| crystal | space group | system | expt. | theory | remark | result |
|---|---|---|---|---|---|---|
| wurtzite indium(III) phosphide | - | - | InP (F-43m): volume 25.27 Å³/atom (diffraction) | r2SCAN | - | average volume per atom 26 Å^3/atom |
| MoReSe4 | - | sheet, +1.5% uniaxial strain along a shortest lattice vector | - | PET-MAD-S 1.6 (machine-learned potential) | - | energy difference ΔE with respect to the unstrained lattice 0.961 meV per atom; σ2D (uniaxial, tensile positive) 0.631 N/m |
| monoclinic SnGeSi10 | Cm, #8 | biaxially strained by -3% in the (100) plane | - | PBE | - | calculated Eg (direct) 0.725 eV |
| hexagonal MoWS2Se2 | P-6m2, #187 | - | - | r2SCAN | - | directionally averaged hole effective mass (harmonic mean) 0.715 mₑ |
| tetragonal TiAu2 | I4/mmm, #139 | - | - | PBEsol | - | free-carrier plasma energy in the c direction 1.790 eV; ρ0λ averaged over transport directions 24.50 10⁻¹⁶ Ω m²; product of resistivity and electron mean free path in the ab plane 21.84 10⁻¹⁶ Ω m²; ρλ along the c-axis 32.35 10⁻¹⁶ Ω m² |
| ordered W0.5Mo0.5S2 | - | nanosheet | - | HSEsol | - | calculated Eg (direct) 2.409 eV |
| monoclinic InSn | C2/m, #12 | - | - | revTPSS | - | density of states within about 0.2 eV of the Fermi energy 0.471 states/eV per atom; average vF 13.35 10⁵ m/s |
| ScGe2TaO6 | Pmm2 | - | - | PBEsol | - | ρ_calc 5.857 g/cm³; average distance from each atom to its closest neighbor 1.931 Å; unit cell dimension a 3.925 Å; cell length b 5.699 Å; c 5.920 Å; mean first-shell distance ⟨R⟩ for the Ge site 2.251 Å |
| orthorhombic MgZn2Te3 | Imm2, #44 | - | - | r2SCAN | - | electron effective mass 0.14 mₑ |
| hexagonal VNbC2 | P-6m2, #187 | - | - | PET-OMat-S (machine-learned potential) | - | softest optical mode frequency at q = 0 (negative if unstable) 196.4 cm-1 |
| monoclinic In6Se7 | P21/m, #11 | biaxially strained by +2.4% in the (001) plane | unstrained In6Se7 (P21): volume 25.55 Å³/atom (diffraction) | PBEsol | - | average volume per atom 26 Å^3/atom |
| orthorhombic ordered Al0.5Ga0.5 | Pnma, #62 | - | - | PBEsol | - | average volume per atom 18 Å^3/atom |
| rhombohedral BFO | - | under an applied pressure of 1.5 GPa | BiFeO3 (perovskite): saturation moment per atom 0.01 μB (in a saturating field, 5 K, weak ferromagnetism of canted antiferromagnet, epitaxial film, SQUID magnetometry) | PBEsol+U | - | net spin moment 0.0 μB/atom |
| orthorhombic KYNiO3 | Imm2, #44 | - | - | PBEsol | - | average volume per atom 13 Å^3/atom |
| FeCoNi2 | Pmmm | -3% biaxial strain in the (001) plane | - | r2SCAN | - | net spin moment 1.5 μB/atom |
| orthorhombic ordered TlCl0.5I0.5 | Amm2, #38 | ε_biax = -2.4% in the (001) plane, all other strains zero | - | optB88-vdW | - | calculated E_gap 1.5 eV |
| tetragonal Ge2ZrTiO6 | P4mm, #99 | - | - | HSE06 | - | calculated E_gap 2.3 eV |
| orthorhombic hafnium germanate | Pnc2, #30 | - | - | LDA | - | calculated Eg (direct) 2.896 eV |
| rhombohedral Ni4PdCuSn2 | R-3m, #166 | - | - | PBE | - | average volume per atom 14 Å^3/atom |
| tetragonal Cs2HgInBr6 | P4/mmm, #123 | - | - | SevenNet-l3i5 (machine-learned potential) | without LO-TO splitting | highest-frequency Γ mode without LO–TO splitting 172 cm-1 |
| rhombohedral Na2TaNbO6 | R3, #146 | biaxially strained by -1.5% in the (0001) plane | - | PBE | - | energy difference ΔE with respect to the unstrained lattice 5.334 meV per atom; ⟨σ∥⟩ (tension positive) -4.337 GPa |
| ScNbO4 | P-4m2 | - | - | PBEsol | doubtful | electron effective mass 0.60 mₑ |
| AgBP2S6 | - | nanosheet, both in-plane lattice constants changed by +1.5% | - | PBEsol | - | E_vac − E_CBM 4.7 eV |
| 2H delafossite copper(I) aluminate | - | biaxially strained by +1% in the (0001) plane | - | CHGNet 0.3.0 (machine-learned potential) | - | energy difference ΔE with respect to the unstrained lattice 1.612 meV per atom; ⟨σ∥⟩ (tension positive) 2.411 GPa |
| monoclinic Ga6SbBi5 | Cm, #8 | ε_[010] = -3%, uniaxial | - | BLYP | doubtful | density of states within about 0.4 eV of the Fermi energy 0.162 states/eV per atom; energy difference ΔE with respect to the unstrained lattice 4.763 meV per atom |
| orthorhombic TaTi2VSi4 | Pmm2, #25 | - | - | LDA | doubtful: the k-mesh, or the interpolation on it, may be too coarse | density of states within about 0.2 eV of the Fermi energy 0.594 states/eV per atom |
| monoclinic Nb3AsP2 | C2, #5 | - | - | PET-OMat-S (machine-learned potential) | - | ΔHf -0.9 eV/atom |
| rhombohedral LiYTe2 | R-3m, #166 | - | - | PBEsol | - | bulk modulus B 37 GPa |
| trigonal SnSSe | P3m1, #156 | ε_[1-100] = +1.2%, uniaxial | - | PBE+D3(BJ) | - | unit cell dimension a 3.785 Å; c 17.63 Å; ρ_calc 5.270 g/cm³; average distance from each atom to its closest neighbor 2.651 Å; shortest bond length from S to its first coordination sphere 2.603 Å; d_max from S to its first coordination shell 2.629 Å |
| monoclinic ordered Zr0.5Ti0.5Si | P21/m, #11 | biaxially strained by +1% in the (100) plane | - | WC | - | density of states within about 0.2 eV of the Fermi energy 0.291 states/eV per atom |
| WMo3N4 | Imm2 | -1.2% uniaxial strain along [001] | - | LDA | - | unit cell dimension a 2.844 Å; cell length b 11.33 Å; c 4.852 Å; ρ_calc 11.21 g/cm³; average distance from each atom to its closest neighbor 2.143 Å; shortest bond length from Mo to its first coordination sphere 2.143 Å |
| orthorhombic Ta2NbVO10 | Pmm2, #25 | - | - | LDA | doubtful: it includes the strain energy of another functional's geometry | ΔHf -2.9 eV/atom |